Measurements on SiO2 (P42/mnm) find an optical gap of 8.75 eV (single crystal, 290 K, optical absorption threshold). With LDA, we obtain for silica (SiO₂) (space group P6₃22, #182) a computed smallest direct gap of 6.241 eV.